First-principles data

Cd_{Ag} in Zr3Ag (space group P4/mmm, tetragonal) (-1% biaxial strain in the (001) plane, 1/8 doping) was studied in PET-OMat-S (machine-learned potential), where its energy of substitution equals -0.31 eV.

Within GGA-PBEsol, the (110) face of Mg4ZnO5 (space group C2/m, monoclinic) (slab thickness = 8.5 Å) is found to have an E_vac − E_CBM of 3.32 eV.

Within GGA-PBEsol, Ca2SnO4 (space group Pbam, orthorhombic) is found to have an enthalpy of formation of -2.58 eV/atom.

Within GGA-PBEsol, the (100) face of MnSeO3 (space group Pnma, orthorhombic) (slab thickness = 9.0 Å) (remark: not the ground state) is found to have an ionization potential (IP) of 5.19 eV.

The (010) surface of MgCu2O3 (space group Pmmn) (9.5 Å film) was studied in GGA-PBE, where its γ_surf equals 1.21 J/m^2.

Zr3NbB8 (space group P6/mmm, hexagonal) was studied in GGA-PBE, where its atomic volume equals 10.0 Å³/atom.

GeCr2SiTe6 (space group R3, rhombohedral) was studied in r²SCAN, where its hole eff. mass (directional harmonic avg.) equals 0.524 m₀ and its largest single-site spin moment (m_max) equals 2.999 Bohr magnetons.

Within LDA, Mn2Sb (space group P4/nmm) (remark: not the ground state) is found to have a magnetic moment per atom of 1.64 μ_B/atom. As measured, Mn2Sb (P4/nmm) has a saturation moment per atom of 0.633 μB.

Cd substituting for In in Nb3In (space group Pm-3n) (1 in 8) was studied in PET-OMAD-S (machine-learned potential), where its energy of substitution equals 0.66 eV.

Within r²SCAN, Cu_{i}^0 in Pb5Se3Te2 (space group C2/m, monoclinic) (supercell size: 30 atoms) is found to have a theoretical maximum bandgap in the neighbourhood of the Fermi energy of 0.672 eV and a theoretical occupied-unoccupied gap of 0.000 eV.

Li6AsPO8 (space group Pm, monoclinic) was studied in GGA-PBE (remark: doubtful: it includes the strain energy of another functional's geometry), where its mixing enthalpy with respect to Pmn21 Li3PO4 and Pmn21 Li3AsO4 equals 2.410 meV/atom.

Within GGA-PBEsol, ZnAg (space group C2/m, monoclinic) is found to have a ρ_calc of 9.487 g/cm^3, an average distance from each atom to its closest neighbor of 2.667 angstrom, a unit-cell edge length a of 9.602 angstrom, a unit cell dimension b of 2.936 angstrom, a c of 4.568 angstrom and a cell angle beta (conventional cell) of 109.6 °.

Within EAM (force field), the (0001) face of dhcp Al (space group P63/mmc, hexagonal) (slab thickness = 7.1 Å) is found to have a γ_surf of 0.86 J/m^2. As measured, Al (fcc, Fm-3m) has a mean surface energy of 1.169 J/m² (polycrystal, ultrasonic measurement).

Within PW91, Ni3Sn4 (space group C2/m, monoclinic) (remark: doubtful: it includes the strain energy of another functional's geometry) is found to have an enthalpy of formation of -0.22 eV/atom. Experiment gives it a formation enthalpy of -177.3 kJ/mol.

Within vdW-DF2, RuIr (space group P-6m2, hexagonal) is found to have a density of states N(E) averaged over approximately EF ± 0.4 eV of 0.963 states/eV per atom.

Within LDA, ZrSnSe4 (space group P2/m, monoclinic) (remark: doubtful: it includes the strain energy of another functional's geometry) is found to have an enthalpy of formation of -0.78 eV/atom.

Within GGA-PBEsol, V_{Se}^0 (site 1 of 3) in ZnCr2O2Se2 (space group Cm, monoclinic) (supercell size: 28 atoms) (remark: doubtful) is found to have a largest single-site spin moment (m_max) of 2.873 Bohr magnetons.

Sb_{Cr} in Sr2CrHfO6 (space group Fm-3m, cubic) (1-in-4 replacement) was studied in r²SCAN, where its density of states N(E) averaged over approximately EF ± 0.4 eV equals 0.233 states/eV per atom, its spin polarisation in the vicinity of the Fermi level equals 99.95 %, its M_tot per cell equals 6.999 Bohr magnetons and its largest single-site spin moment (m_max) equals 2.310 Bohr magnetons.

YSc2InN4 (space group I4/mmm, tetragonal) was studied in LDA, where its theoretical maximum bandgap in the neighbourhood of the Fermi energy equals 0.594 eV and its theoretical occupied-unoccupied gap equals 0.594 eV.

Within PBE+D3, Sb substituting for P in a sheet of P (under +0.8% of biaxial strain in its plane, 6.25% Sb) (remark: doubtful) is found to have an ionization potential (IP) of 4.85 eV.

Within GGA-PBE, V_{O}^0 (site 2 of 3) in BaSrNb2O6 (space group P4/mmm, tetragonal) (supercell size: 30 atoms) is found to have a density of states N(E) averaged over approximately EF ± 0.4 eV of 0.293 states/eV per atom.

Within GGA-PBEsol, Zr substituting for Hf in Hf (space group Cmcm) (under +0.75% of biaxial strain in the (10-10) plane, 6.25% Zr) is found to have a unit-cell edge length a of 3.180 angstrom, a unit cell dimension b of 5.440 angstrom, a c of 5.027 angstrom, an average bond length at the dopant site (12 nearest neighbors) of 3.141 angstrom and a volume change per atom of 0.020 %.

Ga_{Si} in Cr3Si (space group Pm-3n, cubic) (doped with 12.5% gallium) was studied in r²SCAN, where its density of states N(E) averaged over approximately EF ± 0.4 eV equals 0.678 states/eV per atom.

Within PET-OMat-S+D3(BJ) (machine-learned potential), the (11-20) face of ScInAl2N4 (space group P3m1, trigonal) (slab thickness = 5.0 Å) is found to have a γ_surf of 1.89 J/m^2.